Simulation summary

G0W0+BSE run on monoclinic In2Hf2O7 (C2/m) finished: refractive index at 589 nm with excitons = 1.930
HSE06+BSE run on orthorhombic Al5Ga3N8 (C222), -1.5% [100] uniaxial strain finished: refractive index at 589 nm with excitons = 2.370
HSE06+BSE run on rhombohedral NaLiCa2Br6 (R3) finished: refractive index at 589 nm with excitons = 1.930
HSE06+BSE run on kyanite (Al2SiO5) (P-1), ε_biax = -1% in the (001) plane finished: refractive index at 589 nm with excitons = 1.749 [measured: unstrained Al2SiO5 (kyanite, P-1): refractive index = 1.72 (at 589 nm)]
HSE06+BSE run on tetragonal Hf2SnGeO8 (I-4m2), applied [110]–[001] shear of +1.5% finished: refractive index at 589 nm with excitons = 2.131
HSE06+BSE run on rhombohedral LaGaO3 (R-3c), at 3 GPa finished: refractive index at 589 nm with excitons = 2.171
HSE06+BSE run on LiGaSe2 (I-42d), on the lattice of LiAlSe2 finished: refractive index at 589 nm with excitons = 2.671
HSE06+BSE run on rhombohedral NaCdI3 (R-3) finished: refractive index at 589 nm with excitons = 2.381
HSE06+BSE run on trigonal SnGe2O6 (P-31m) finished: refractive index at 589 nm with excitons = 2.084
G0W0+BSE run on triclinic GaBrI2 (P-1), at 4 GPa finished: refractive index at 589 nm with excitons = 2.304
HSE06+BSE run on MgGaSiN3 (Cc), +2% biaxial strain in the (001) plane, other dimensions held finished: refractive index at 589 nm with excitons = 2.263
HSE06+BSE run on rhombohedral double perovskite Ba2BiTaO6 finished: refractive index at 589 nm with excitons = 2.453
HSE06+BSE run on Gd2S3-type Sc2O3 (Pnma) finished: refractive index at 589 nm with excitons = 2.263 [measured: Sc2O3 (Ia-3): refractive index = 1.96 (polycrystal, at 1060 nm)]
G0W0+BSE run on SiGe3N4O2 (P1), +4.5% biaxial strain in the (001) plane finished: refractive index at 589 nm with excitons = 1.926
G0W0+BSE run on trigonal InSiO3 (P-31m) finished: refractive index at 589 nm with excitons = 1.917
HSE06+BSE run on MgCdZn4Se6 (Cm), on the lattice of MgCdZn4S6 finished: refractive index at 589 nm with excitons = 2.737
HSE06+BSE run on orthorhombic MgCdO2 (Pmmn) finished: refractive index at 589 nm with excitons = 2.202
HSE06+BSE run on NiAs-type MgTe (P63/mmc), -1% [1-100] uniaxial strain finished: refractive index at 589 nm with excitons = 3.386
G0W0+BSE run on MgAl2GeO6 (P-3m1), -1.6% biaxial strain in the (0001) plane finished: refractive index at 589 nm with excitons = 1.687
HSE06+BSE run on tetragonal Pb2B2SiO7 (P-421m), in the Ca2B2SiO7 lattice finished: refractive index at 589 nm with excitons = 2.241
HSE06+BSE run on rhombohedral BaSnO3 (R-3m) finished: refractive index at 589 nm with excitons = 1.998 [measured: BaSnO3 (cubic perovskite, Pm-3m): refractive index = 2.09 (single crystal, at 600 nm)]
HSE06+BSE run on cubic BeZn3Se4 (P-43m) finished: refractive index at 589 nm with excitons = 2.842
G0W0+BSE run on monoclinic SnBr4 (C2/c), at 8 GPa finished: refractive index at 589 nm with excitons = 2.185
HSE06+BSE run on triclinic SrCaZn4Al4N8 (P1) finished: refractive index at 589 nm with excitons = 2.470